Computed values

AcLi2NaP2 (P-3m1), -1.5% biaxial strain in the (0001) plane by LDA => volume 19 Å³ per atom
BiZn3Sr3As2H3 (R3), at 7.5 GPa by PBEsol => volume 17 Å³ per atom
PbGe3Si (Imm2), +1.5% uniaxial strain along [010] by PET-MAD-S 1.6 (machine-learned potential) => volume 26 Å³ per atom
zinc-blende GaSb (F-43m) by PBEsol => volume 29 Å³ per atom
Zn3MoN4 (Pmn21), -3% biaxial strain in the (001) plane by r2SCAN+SOC => volume 12 Å³ per atom [measured: unstrained Zn3MoN4 (Pmn21): volume = 12.33 Å³/atom (295 K, diffraction)]
GaO (F-43m) by PBEsol+D3 => volume 14 Å³ per atom
GaSF (R3m), at 6 GPa by r2SCAN+D3(BJ) => volume 17 Å³ per atom
CuSiSO2 (Pmc21), at 4 GPa by rVV10 => volume 13 Å³ per atom
CuIrSc2 (Fm-3m), +2.4% biaxial strain in the (110) plane by PBEsol => volume 17 Å³ per atom
IrCu3Ag2 (P-3m1) by HSE06 => volume 14 Å³ per atom
IrPt3 (Pmmm) by r2SCAN-L => volume 15 Å³ per atom
GaZnTaHf (I-4m2) by r²SCAN => volume 17 Å³ per atom